DFT results

ordered PbS0.2Se0.4Te0.4(100) (Imm2, no. 44), 8.8 Å slab by r2SCAN => nearest-neighbor distance averaged over all atoms 2.873 Å, film thickness t from the outermost nuclear positions 7.025 Å, smallest interatomic separation 2.704 Å
AuSnSbTe3 (P21/m), (010) surface, 8.6 Å film by vdW-DF2 => calculated Eg (direct) 0.693 eV
La2FeZnO6 (R-3, no. 148) by r2SCAN+SOC => DOS within ~0.4 eV of EF 0.151 states/eV per atom, maximum local spin moment 3.517 μB, highest atom-resolved orbital moment mL in absolute value 0.008 μB
CrTe2I (C2/m, no. 12), nanosheet, 1-layer-thick film by r2SCAN+D3(BJ) => net magnetization 0.75 μ_B/atom
Ti3Fe5RuSi3 (Imm2) by PBEsol+DMFT => calculated E_gap 0.22 eV
Fe2Al(110) (I41/amd, no. 141), 7.6 Å slab by r2SCAN => surface energy per unit area 2.26 J m-2
Ta2Nb5 (I4/mmm), (110) surface, 6.9 Å film by HSE06 (remark: doubtful: it includes the strain energy of another functional's geometry) => surface energy per unit area 2.37 J m-2
IrRh4 (R-3m, no. 166) by r2SCAN => DOS within ~0.4 eV of EF 1.227 states/eV per atom
SrMnPdAs2(100) (I-4m2, no. 119), 6.2 Å slab by PBEsol => surface energy per unit area 1.10 J m-2
Cs2In2As2O(010) (C2/m, no. 12), 10.8 Å slab by HSEsol => electron affinity χ 2.73 eV
Sc3Ir2Zn (P4/mmm) by PBEsol (remark: doubtful) => DOS within ~0.2 eV of EF 0.339 states/eV per atom
magnesium bismuthide (R-3c, no. 167) by PET-MAD-S 1.6 (machine-learned potential) => single-crystal elastic constant C44 12.60 GPa, Poisson's ratio νH in the Hill approximation 0.281, polycrystalline longitudinal sound velocity 3.107 km/s, transverse sound velocity vt of the polycrystalline aggregate 1.714 km/s, θD from elastic constants 185.2 K; vs observed: Mg3Bi2 (P-3m1): longitudinal speed of sound 3.12 km/s (polycrystal, resonant ultrasound spectroscopy), transverse speed of sound 1.52 km/s, Debye temperature 175 K (single crystal, calorimetric, T^3 term of low-temperature heat capacity)
Al2B4N5As (Cm, no. 8), V_N^× (site 1 of 5), 24-atom supercell by PBEsol => DOS within ~0.4 eV of EF 0.090 states/eV per atom
HoAsO4 (I41/amd) by r2SCAN-L => net magnetization 0.67 μ_B/atom
In4Ag7AuBi2Sb2 (Cm, no. 8) by r2SCAN => cell volume per atom 22.7 A^3/atom
Ti4Mo3(010) (Cm, no. 8), 7.9 Å slab by EAM (force field) => surface energy per unit area 1.91 J m-2